Computed values

InS (space group P63/mmc), sheet, N = 3 layers / PBE+D3(BJ) / E_vac − E_VBM: 6.00 eV
AlBP2, sheet / DFT (PBEsol) / E_vac − E_VBM: 5.31 eV
ordered W0.5Mo0.5Te2 (space group Pmmn), sheet, N = 2 layers / r2SCAN+rVV10 / E_vac − E_VBM: 4.92 eV
(11-20) Al2NP surface (space group P3m1), slab thickness = 5.2 Å / DFT (PBE) / E_vac − E_VBM: 5.38 eV
InYSSe2 (space group R3m), sheet, N = 2 layers / DFT (LDA) (remark: doubtful) / E_vac − E_VBM: 7.09 eV
(010) In4NPAs2 surface (space group Cm), slab thickness = 6.2 Å / DFT (PBE) / E_vac − E_VBM: 5.03 eV
(11-20) Pb5S2Se2Te surface (space group R-3m), slab thickness = 8.6 Å / HSE03 / E_vac − E_VBM: 4.92 eV
(100) ZnHgCdTe3 surface (space group Imm2), slab thickness = 9.0 Å / HSE06@PBE / E_vac − E_VBM: 5.50 eV
(11-20) GeS surface (space group R3m), slab thickness = 5.6 Å / DFT (PBE) / E_vac − E_VBM: 5.03 eV; vs measured: GeS (orthorhombic (GeS-type, Pnma)): ionisation energy 5.7 eV (photoemission)
(001) ordered Zr0.5Ti0.5O2 surface (space group P2/c), slab thickness = 5.1 Å / DFT (PBE) / E_vac − E_VBM: 5.98 eV
(110) zincblende GaP surface, slab thickness = 3.9 Å / PBEsol+SOC / E_vac − E_VBM: 5.66 eV; vs measured: ionisation energy 6.01 eV ((110) face)
(0001) 4H-C surface, 16.5 Å slab, dangling bonds saturated with H / HSEsol / E_vac − E_VBM: 3.92 eV
BP (space group P63/mmc), sheet, N = 3 layers / DFT (PBE) / E_vac − E_VBM: 5.07 eV
rhombohedral GeSb2Te4, sheet, N = 2 layers / DFT (r2SCAN) / E_vac − E_VBM: 4.57 eV
(11-20) ordered AlAs0.5Sb0.5 surface (space group R3m), slab thickness = 14.6 Å / DFT (LDA) / E_vac − E_VBM: 5.11 eV
Sb4S3Te3, sheet / DFT (PBEsol) (remark: doubtful) / E_vac − E_VBM: 5.79 eV
ordered GaSe0.5S0.5 (space group P3m1), sheet, N = 2 layers / PBE+D3(BJ) / E_vac − E_VBM: 5.57 eV
(10-10) MgCaS2 surface (space group R-3m), slab thickness = 5.6 Å / DFT (LDA) / E_vac − E_VBM: 4.53 eV
(11-20) Ga3In2PAs4 surface (space group R3m), slab thickness = 4.1 Å / DFT (PBEsol) / E_vac − E_VBM: 5.26 eV
alpha-GeSe (space group Pnma), sheet, 3 layers / optB88-vdW / E_vac − E_VBM: 4.75 eV; vs measured: GeSe (orthorhombic layered, Pnma): ionisation energy 5.48 eV (XPS)
(11-20) ilmenite-type LiAsO3 surface, slab thickness = 7.2 Å / DFT (LDA) / E_vac − E_VBM: 7.87 eV
GeSb2Se2Te2 (space group R3m), sheet, N = 2 layers / rev-vdW-DF2 (remark: doubtful) / E_vac − E_VBM: 4.91 eV
PbBr2 (space group P3m1), sheet, N = 2 layers / r2SCAN+rVV10 / E_vac − E_VBM: 7.15 eV
PbSb2O6-type CaSb2O6 (space group P-31m), (11-20) surface, 10.6 Å film / hybrid DFT (HSE06) / E_vac − E_VBM: 8.36 eV